Al5 As2 B1 N1 P3 [Pm, No. 6] / PET-OMAD-S (machine-learned potential) / bulk modulus B0: 92 GPa
B4 C4 La1 [P-6m2, No. 187], under biaxial strain of +1.2% in the (0001) plane / MS1 / cell volume per atom: 13 A^3/atom
SiO2 [P6222], +2.4% uniaxial strain along [0001], other dimensions held / M05-2X / calculated minimum vertical band gap: 10.78 eV [observed: unstrained SiO2 (P42/mnm): optical gap = 8.75 eV (single crystal, 290 K, optical absorption threshold)]
Ge2 Mo1 Si2 Ti1 [F222, No. 22] / PET-OMat-S (machine-learned potential) (remark: without LO-TO splitting) / highest optical phonon frequency at Γ: 400 cm-1
tantalum disilicide [C2/m, No. 12] / SOGGA / cell volume per atom: 16 A^3/atom [observed: TaSi2 (P6422): volume = 14.47 Å³/atom (diffraction)]
Al4 Co2 Ir1 Pt1 [R-3m, No. 166] / HISS / mean density of states in a window of roughly ±0.2 eV centred on EF: 0.210 states/eV per atom / spin polarization P close to the Fermi level: -0.12 % / largest local magnetic moment (spin contribution): 1.638 μB
Ga2 N5 Sc3 [I-4m2, No. 119] / DFT-HSE06 / cell volume per atom: 13 A^3/atom
Al1 Cu3 S4 [I-42m, No. 121] / PBEsol+DMFT / maximum dynamically screened moment of a d shell in the paramagnetic state: 0.035 μB / largest unscreened (instantaneous) d-shell local moment: 0.486 μB / quasiparticle mass enhancement factor m*/mb: 1.033
Mn4CuAl5 [P4/mmm] / DFT-r2SCAN / mean density of states in a window of roughly ±0.2 eV centred on EF: 0.450 states/eV per atom / spin polarization P close to the Fermi level: -28.90 % / largest local magnetic moment (spin contribution): 2.908 μB
C3 N3 V2 W4 [P3m1, No. 156] / r2SCAN+D3(BJ)-ATM+SOC / cell volume per atom: 10 A^3/atom
Cr1 Cu2 Fe5 [I4/mmm, No. 139] / rVV10 (remark: doubtful) / mean density of states in a window of roughly ±0.2 eV centred on EF: 0.937 states/eV per atom / spin polarization P close to the Fermi level: -38.91 % / largest local magnetic moment (spin contribution): 1.998 μB / magnetocrystalline anisotropy energy (MAE, easy axis positive): 0.109 meV per atom / Ku: 1.515 MJ/m³ / local orbital moment on the most magnetic species: 0.044 μB
Bi2 O7 Sr2 [C2/m, No. 12] / DFT-HSE06 / calculated minimum vertical band gap: 2.730 eV
Al1 In1 Sb2 [R3m, No. 160], under biaxial strain of -2% in the (0001) plane / DFT (LDA) (remark: doubtful: the gap is so narrow that the bands may be inverted) / orientationally averaged effective hole mass (harmonic average): 0.054 m₀
Pd3 Rh1 [Pmmn, No. 59], constrained to the RhNi3 lattice / HSEsol / mean density of states in a window of roughly ±0.2 eV centred on EF: 0.915 states/eV per atom
ZrRuFeSn [F-43m], on the lattice of ZrRuFeGe / WC / calculated E_gap: 0.0 eV
CaFeCl5 [C2/c] / DFT-r2SCAN (remark: not the ground state) / net magnetization: 0.7 Bohr magnetons per atom
Cd1 Pb4 Se5 [I4/mmm, No. 139] / PET-OMat-S (machine-learned potential) / cell volume per atom: 29 A^3/atom
Ge7 S2 Se2 Te3 [R-3m, No. 166] / MACE-MPA-0 (machine-learned potential) / elastic stiffness constant C44: 48.56 GPa / Poisson's ratio (Voigt–Reuss–Hill average): 0.277 / longitudinal acoustic velocity (polycrystalline average): 4.212 km s⁻¹ / transverse acoustic velocity vT in polycrystalline form: 2.339 km s⁻¹ / θD from elastic constants: 270.0 K
Ba2PtO2F2 [I4/mmm] / DFT-HSE06 (remark: doubtful) / calculated E_gap: 0.6 eV
zincblende zinc telluride / HISS / calculated E_gap: 2.7 eV [observed: band gap = 2.26 eV (298 K)]
cadmium zirconate [R-3, No. 148] / HSE06+BSE / refractive index at λ = 589 nm from the Bethe–Salpeter equation: 2.169
TaNb3P8 [P1], +1.2% biaxial strain in the (001) plane / GAM (remark: doubtful: it relaxed to a cell whose proportions differ from the given one's by over 8%) / strain energy: 2.571 meV per atom / average in-plane stress (σxx + σyy)/2 (tensile > 0): 2.489 GPa
Ni2AuAgSb4 [P2/m] / DFT-r2SCAN / cell volume per atom: 20 A^3/atom
C14H24N2NiO15P4 [C2/c], at 1 GPa / DFT-HSE06 / net magnetization: 0.0 Bohr magnetons per atom
Al1 In1 O3 [R3c, No. 161] / DFT-HSE06 / effective mass of electrons: 0.31 m₀
C5 Si4 Sn1 [P3m1, No. 156] / RPA@r2SCAN / formation enthalpy: 0.0 eV/atom
Br6 Cd1 Cr1 K1 [P312, No. 149], under biaxial strain of +0.5% in the (0001) plane / SevenNet-l3i5 (machine-learned potential) / strain energy: 0.192 meV per atom / average in-plane stress (σxx + σyy)/2 (tensile > 0): 0.179 GPa
Cu1 Ge1 La1 [P-6m2, No. 187], under biaxial strain of +1.5% in the (0001) plane / WC / cell volume per atom: 22 A^3/atom
BST50 [P4/mmm, No. 123], under biaxial strain of +1.6% in the (001) plane / rigid-ion Morse (force field) / strain energy: 4.429 meV per atom / average in-plane stress (σxx + σyy)/2 (tensile > 0): 3.466 GPa
Ge2 Pd7 V1 [I4/mmm, No. 139] / MACE-MPA-0 (machine-learned potential) (remark: without LO-TO splitting) / highest optical phonon frequency at Γ: 219 cm-1
Al1 As8 Bi2 Ga5 In4 [C2, No. 5] / SCAN / calculated E_gap: 0.0 eV
Ag3 Nb1 Pd1 Pt1 [Pm, No. 6], Amm2 ordered phase / DFT-r2SCAN / cell volume per atom: 16 A^3/atom